First-principles data

## half-Heusler SnInLi [F-43m]
r2SCAN meta-GGA results
computed E_gap: 0.00 eV

## A-type lanthanum(III) oxide, at a pressure of 3 GPa
DFT (PBE) results
a: 3.918 Å
lattice parameter c: 6.083 Å
ρ_calc: 6.690 g/cm^3
mean nearest-neighbour (NN) spacing: 2.427 Å
measured: La2O3 (P-3m1) at ambient pressure: a = 3.93, c = 6.12 Å (powder X-ray diffraction), density = 6.58 g/cm³

## Al3PSb2 [P3m1]
DFT (PBEsol) results
bulk modulus: 61 GPa

## SbGa2N2As [I-4m2]
PBE+D3(BJ) results
density of states within about 0.2 eV of the Fermi energy: 0.293 states/eV per atom

## hexagonal perovskite rubidium nickel trichloride
DFT (PBE) results
largest local spin magnetic moment μ_spin: 1.487 Bohr magnetons
measured: ordered moment = 1.2 μB (for Ni, neutron diffraction)

## ZrTiS4 [Pmmn]
DFT (PBE) results
remark: doubtful
lattice parameter c: 17.55 Å

## MoHfN2 [P-6m2], (0001) plane strained biaxially by -1%
DFT (PBEsol) results
volume: 10.5 Å³/atom

## beta-elemental tin, (001) plane strained biaxially by +1.5%
DFT (PBE) results
perpendicular strain ε⊥ along the (001) normal: -1.065 %

## rocksalt potassium fluoride, uniaxial strain ε = +1.5% along [111]
DFT (PBEsol) results
static k value: 6.1
measured: unstrained KF (Fm-3m): static permittivity = 5.46

## monoclinic tricobalt tetraselenide
DFT (PBEsol) results
magnetic moment: 0.04 μ_B/atom

## Fe3MoLi2O8 [Cmc21]
r2SCAN meta-GGA results
largest local spin magnetic moment μ_spin: 4.040 Bohr magnetons

## VMoS2Te2 [P3m1]
DFT-LDA results
magnetic moment: 0.09 μ_B/atom

## antiperovskite Ca3PbO [Pm-3m], at 2 GPa
PET-OMAD-S (machine-learned potential) results
volume: 21.4 Å³/atom
measured: Ca3PbO (Pm-3m) at ambient pressure: volume = 22.77 Å³/atom (diffraction)

## Hg2Cd5SeTe6 [Imm2], +3% biaxial strain parallel to (001), zero out-of-plane strain
r2SCAN meta-GGA results
elastic strain energy: 15.88 meV/atom
mean biaxial stress (tension positive): 2.313 GPa

## WZrN2 [R-3m]
CHGNet 0.3.0 (machine-learned potential) results
volume: 11.4 Å³/atom

## Zr2N2O [P21/m], started as P21/m
WC results
computed lowest direct band-gap energy E_dir: 1.514 eV

## Ni2IrCoSi8 [R-3m], uniaxial strain ε = -2% along [0001]
DFT (PBEsol) results
computed E_gap: 0.00 eV

## LiNaI6O16 [P-4], at a pressure of 2.5 GPa
DFT (PBE) results
volume: 14.8 Å³/atom

## BaSrTi2O6 (BST 50/50) [P4mm]
WC results
conduction-band effective mass: 0.60 m_0

## B2 FeCo [Pm-3m]
DFT (PBEsol) results
bulk modulus: 215 GPa
measured: bulk modulus = 188 GPa (300 K)

## Ga6P5As [P-4m2]
HSE06@PBE results
computed E_gap: 2.10 eV

## In2Ni [P-3m1]
DFT (PBE) results
remark: without LO-TO splitting
highest Γ-point phonon frequency: 194 cm^-1

## SnMoS2Te2 [P-6m2]
DFT-LDA results
volume: 22.0 Å³/atom

## TiHfY2O7 [Cm], at a pressure of 10 GPa
DFT (PBE) results
remark: doubtful
direction-averaged hole mass mh (harmonic mean): 3.448 m_0